Task: estimate the r²SCAN result for AuSbAs in P213.
Answer: elastic constant (C11) 145 GPa, elastic constant (C12) 62.9 GPa and elastic constant (C44) 27.4 GPa

Q: What does r2SCAN+rVV10 give for hexagonal Sr3N in No. 193?
A: The elastic constant (C11) is 34.4 GPa, the elastic constant (C12) is 10.6 GPa, the elastic constant (C13) is 4.3 GPa, the elastic constant (C33) is 83.3 GPa and the elastic constant (C44) is 4.0 GPa.

Q: What does r²SCAN give for monoclinic Pd2Mg3Si in No. 12?
A: The elastic constant (C44) is 45.0 GPa, the elastic constant (C55) is 10.5 GPa, the elastic constant (C66) is 31.0 GPa, the elastic constant (C15) is 15.3 GPa, the elastic constant (C25) is -2.5 GPa and the elastic constant (C35) is 7.2 GPa.

Task: estimate the r²SCAN result for Sc7Hf2 in P-31m.
Answer: elastic constant (C11) 109 GPa, elastic constant (C12) 50.0 GPa, elastic constant (C13) 28.4 GPa, elastic constant (C33) 122 GPa, elastic constant (C44) 14.0 GPa and elastic constant (C15) 6.0 GPa

Task: estimate the r²SCAN result for tetragonal In2TiSc in No. 123.
Answer: elastic constant (C11) 134 GPa, elastic constant (C12) 61.5 GPa, elastic constant (C13) 49.5 GPa, elastic constant (C33) 150 GPa, elastic constant (C44) 68.1 GPa and elastic constant (C66) 68.6 GPa

Task: estimate the r²SCAN result for YNiP in P63/mmc.
Answer: elastic constant (C11) 251 GPa, elastic constant (C12) 104 GPa, elastic constant (C13) 89.2 GPa, elastic constant (C33) 159 GPa and elastic constant (C44) 71.0 GPa

Task: estimate the r²SCAN result for ZrNF in P21/c.
Answer: elastic constant (C11) 258 GPa, elastic constant (C12) 92.9 GPa, elastic constant (C13) 108 GPa, elastic constant (C22) 338 GPa, elastic constant (C23) 70.8 GPa and elastic constant (C33) 347 GPa

Q: What does r2SCAN+U give for CoAl2TeO8 in Cmmm?
A: The elastic constant (C44) is 146 GPa, the elastic constant (C55) is 153 GPa and the elastic constant (C66) is 64.4 GPa.

Task: estimate the r²SCAN result for tetragonal InPdSb in No. 131.
Answer: elastic constant (C11) 114 GPa, elastic constant (C12) 71.6 GPa, elastic constant (C13) 75.5 GPa, elastic constant (C33) 126 GPa, elastic constant (C44) 22.0 GPa and elastic constant (C66) 29.7 GPa

Task: estimate the r²SCAN result for rhombohedral Nb2Ti4Hf in No. 166.
Answer: elastic constant (C11) 149 GPa, elastic constant (C12) 113 GPa, elastic constant (C13) 83.3 GPa, elastic constant (C33) 178 GPa, elastic constant (C44) 25.1 GPa and elastic constant (C14) -3.5 GPa

Q: What does r²SCAN give for rhombohedral Mo2Ta3 in No. 166?
A: The elastic constant (C11) is 324 GPa, the elastic constant (C12) is 187 GPa, the elastic constant (C13) is 188 GPa, the elastic constant (C33) is 303 GPa, the elastic constant (C44) is 106 GPa and the elastic constant (C14) is 17.7 GPa.

Q: What does r²SCAN give for orthorhombic NiTi4N2 in No. 63?
A: The elastic constant (C44) is 116 GPa, the elastic constant (C55) is 138 GPa and the elastic constant (C66) is 151 GPa.

Experimentally, Ni3Ga (Pm-3m) has a C11 of 191.1 GPa (rectangular parallelepiped resonance), a C12 of 123.2 GPa (rectangular parallelepiped resonance) and a C44 of 107.5 GPa (rectangular parallelepiped resonance).
Q: What does r²SCAN give for Ni3Ga in Pm-3m?
A: The elastic constant (C11) is 271 GPa, the elastic constant (C12) is 170 GPa and the elastic constant (C44) is 134 GPa.

Q: What does r²SCAN give for tetragonal iridium dioxide (IrO2) in No. 136?
A: The elastic constant (C11) is 339 GPa, the elastic constant (C12) is 280 GPa, the elastic constant (C13) is 211 GPa, the elastic constant (C33) is 669 GPa, the elastic constant (C44) is 117 GPa and the elastic constant (C66) is 231 GPa.

Q: What does r²SCAN give for cubic AlCuPtNi in No. 216 (remark: elastically unstable)?
A: The elastic constant (C11) is 141 GPa, the elastic constant (C12) is 223 GPa and the elastic constant (C44) is 107 GPa.

Q: What does r2SCAN+rVV10 give for monoclinic Ca5Sb2 in No. 15?
A: The elastic constant (C11) is 52.6 GPa, the elastic constant (C12) is 16.7 GPa, the elastic constant (C13) is 24.5 GPa, the elastic constant (C22) is 34.7 GPa, the elastic constant (C23) is 25.0 GPa and the elastic constant (C33) is 68.6 GPa.